crystal; space group; case; experimental value; theory; result
fluorite CeO2; -; -; bulk modulus 202 GPa (cubic fluorite, high-pressure powder XRD); r2SCAN, Reuss's bound at 300 K; BR (300 K, r2SCAN) 182.9 GPa
BaFe3P3O12; Imma; -; -; r2SCAN+U; ΔHf -2.4 eV atom⁻¹
CoK2I4; P2_1; -; -; r2SCAN+U+rVV10; V/N 40 Å³ per atom
FeS; R32; double counting: following, kelvin: 600; FeS (P-62c): band gap 0.1 eV (p-type); PBEsol+DMFT at 600 K, paramagnetic; "DMFT band gap in the paramagnetic phase 0.0 eV; largest screened local moment along one axis from paramagnetic DMFT 3.5 μ_B; maximum root-mean-square z component of the instantaneous local moment in DMFT 3.61 μ_B"
Li2InAlS4; I-4; -; -; r2SCAN+rVV10; V/N 21 Å³ per atom
ReCoO4; Cmmm; -; -; r2SCAN; V/N 10 Å³ per atom
Ra2PaTiO6; Fm-3m; -; -; r2SCAN; magnetic moment per atom 0.0 μ_B/atom
MnLi2H4; I4/mmm; -; -; r2SCAN; V/N 9 Å³ per atom
HfTl2Br6; P4/mnc; -; -; r2SCAN+rVV10; "density 6.27 g/cm3; signed distance to the hull of all other phases (positive above) -63 meV/atom; cohesion energy 3.61 eV atom⁻¹"
Fe2PbNaO6; P312; -; -; r2SCAN; calculated electronic band gap 0.5 eV
Rh4U3Ge4; Immm; -; -; r2SCAN; "largest atomic magnetic moment 2.30 μ_B; net magnetization 0.00 T; magnitude of the spin polarization at the Fermi level 0.0 %; magnetic energy difference ΔE = E_other − EFM (lowest-energy other order) -29 meV per magnetic atom"
Li5EuGe2; R-3m; -; -; r2SCAN+rVV10; ΔHf -0.4 eV atom⁻¹